DFT results

CoAg2Cu (P4/mmm)
functional: WC
DOS within ~0.2 eV of EF: 0.903 states/eV per atom
average vF: 3.209 10⁵ m/s
spin polarisation of the electronic states near the Fermi level: -66.63 %
max. atomic spin moment ms: 1.829 μB

PVO4 (I41/amd)
functional: PBEsol+DMFT
long-time d-shell moment in the paramagnet (maximum over sites): 1.937 μB
maximum equal-time d-shell moment: 2.100 μB

Rb2Mg2H4ClF (I4/mmm)
functional: r²SCAN+D4
harmonic mean of the directional hole effective masses: 0.690 m_0
highest Γ-point phonon frequency of the simulation cell: 1077 cm^-1

zinc-blende MgSe (F-43m)
functional: PBEsol
calculated bandgap energy: 2.5 eV
measured: band gap = 4.05 eV (zinc blende, 300 K)

Lu2RuNi3 (R-3m)
functional: PET-OMat-S (machine-learned potential)
lowest Γ-point phonon frequency excluding acoustic modes (imaginary reported as negative): 89.75 cm^-1

Sc2RhZn (P4/mmm)
functional: r2SCAN
remark: without LO-TO splitting
highest phonon wavenumber at q = 0 (without LO–TO splitting): 265 cm^-1

Pd4AuIn (C2/m)
functional: TM
mean atomic volume: 16 Å³/atom

CuPb2P3 (Imm2)
functional: vdW-DF2
formation energy from the elements: 0.1 eV/atom

NaLi2BiI6 (R3), under biaxial strain of +3% in the (0001) plane
functional: DD-RSH-CAM+SOC
calculated direct gap Eg,dir: 2.900 eV

Y2AlSi2 (Immm)
functional: optB88-vdW
mean atomic volume: 20 Å³/atom
measured: volume = 20.17 Å³/atom (diffraction)

Ba2IrPdO6 (Fm-3m)
functional: PET-OMat-S (machine-learned potential)
remark: not the ground state
lowest Γ-point phonon frequency excluding acoustic modes (imaginary reported as negative): -121.8 cm^-1

Ba3La4O9 (R3)
functional: r2SCAN
mean atomic volume: 20 Å³/atom

Ti3MoCuNi (I4/mmm), -1% biaxial strain in the (110) plane
functional: PBEsol+DMFT
long-time d-shell moment in the paramagnet (maximum over sites): 0.292 μB
maximum equal-time d-shell moment: 1.730 μB
mass enhancement m*/m: 1.234

Rh4GaAlSn2 (Pmmm)
functional: HSE06
mean atomic volume: 15 Å³/atom

Al5PAsSb3 (Imm2)
functional: GW (G0W0@PBEsol)
calculated direct gap Eg,dir: 1.573 eV

HfTaIn4 (P4/mmm), under biaxial strain of -2% in the (001) plane
functional: rev-vdW-DF2
DOS within ~0.2 eV of EF: 0.425 states/eV per atom
energy relative to the unstrained structure: 10.40 meV atom⁻¹
mean in-plane stress (negative in compression): -3.965 GPa